Sc8P3S4O [R-3m], C substituting for P, 1 in 6 / vdW-DF2 / density of states within about 0.4 eV of the Fermi level 0.411 states/eV per atom
B11 TiAu [P4/nmm, No. 129], Pd substitutional on Ti, 1 in 16 / r2SCAN+SOC (remark: doubtful: it includes the strain energy of another functional's geometry) / substitution energy 1.01 eV
Mn2FePtNi4 [P-1, No. 2] / GGA-PBEsol / density of states within about 0.4 eV of the Fermi level 1.263 states/eV per atom / spin polarisation near the Fermi level 12.63 % / largest spin moment on one atom 2.796 μB / energy of mixing from Fe3PtNi4 and Mn3PtNi4 in the C2/m structure 3.321 meV/atom
Mg3In2SnO8 [Cm, No. 8], neutral O vacancy (site 5 of 8), 28-atom cell, from the pure elements / AM05 (remark: doubtful: it includes the strain energy of another functional's geometry) / formation energy 4.27 eV
Mg3SeTe2 [Cc], (010) surface, 6.7 Å film / HSEsol / calculated band gap 3.09 eV
Ti5CN4 [I4/mmm, No. 139], (110) surface, 4.2 Å film / r2SCAN+rVV10 / density of states within about 0.2 eV of the Fermi level 0.485 states/eV per atom
CaIrO3-type sodium nickel fluoride, neutral F vacancy (site 1 of 2), 30-atom cell / r²SCAN (remark: not the ground state) / net spin moment of the cell 11 μB / largest spin moment on one atom 1.755 μB
MgCoCrS4 [Imma, No. 74] / PBEsol+DMFT / largest lasting moment of a d shell in the paramagnet 3.069 μB / largest instantaneous moment of a d shell 3.287 μB
cesium lead iodide [Cmcm, No. 63] / rSCAN (remark: doubtful: it includes the strain energy of another functional's geometry) / formation energy -1.31 eV/atom; vs experiment: CsPbI3 (Pnma): formation enthalpy = -538.9 kJ/mol (solution calorimetry in DMSO)
SnO2 [C2/m] / r²SCAN / lattice constant a 14.91 Å / lattice constant b 3.197 Å / lattice constant c 4.830 Å / density 6.529 g/cm³ / mean distance to the nearest neighbour 2.056 Å / β of the conventional cell 92.76 °; vs experiment: SnO2 (tetragonal, P42/mnm): density = 7 g/cm³
Sb4S3SeTe2 [R3m] / MACE-MPA-0+D3(BJ) (machine-learned potential) / formation energy -0.25 eV/atom
In4As3Sb [Pmm2], Sn substituting for In (next to 4 As), 1 in 16 / HSE06 / calculated gap between filled and empty levels 0.000 eV
4H hexagonal silver, substitutional Ga dopant (site 2 of 2), 25% Ga / HSE06 / density of states within about 0.4 eV of the Fermi level 0.224 states/eV per atom
Hf2TiN [Immm, No. 71], (010) surface, 4.1 Å film / MS0 (remark: doubtful: it includes the strain energy of another functional's geometry) / surface energy 1.88 J/m2
orthorhombic MnAl6, Si substitutional on Al (site 1 of 3), 1 in 36 / LDA / density of states within about 0.4 eV of the Fermi level 0.317 states/eV per atom
MgPd2Cu [I4/mmm], Cd substituting for Pd (site 1 of 2), 1 in 16 / GGA-PBEsol / density of states within about 0.4 eV of the Fermi level 0.286 states/eV per atom
TaSn3S8 [P2/m, No. 10], neutral Cu in an interstitial position, 24-atom cell / r2SCAN+rVV10 / density of states within about 0.4 eV of the Fermi level 0.200 states/eV per atom
BSe [Fmm2], sheet, 1 layer / v2-sregTM / ionization energy 5.80 eV
Sc4Pt2CuZn [R-3m, No. 166] / GGA-PBEsol / volume 17.2 Å³/atom
L12 Ni3Sn, Be substitutional on Ni, 1 in 24 / r²SCAN / substitution energy 0.06 eV
TiMoN2 [P63/mmc], neutral Mo vacancy, 32-atom cell, from the pure elements / GGA-PBEsol / formation energy 3.09 eV
Pd2Ag5 [P-1, No. 2], neutral Ag vacancy (next to 6 Ag and 6 Pd), 28-atom cell / HISS / density of states within about 0.4 eV of the Fermi level 0.200 states/eV per atom
ordered Mo0.5W0.5PdPt [Pmm2, No. 25] / mBEEF (remark: doubtful: it includes the strain energy of another functional's geometry) / energy of mixing from MoWPt4 and MoWPd4 in the Pmmn structure -24.37 meV/atom
PtZn4Co4 [Cm, No. 8] / r²SCAN / calculated band gap 0.00 eV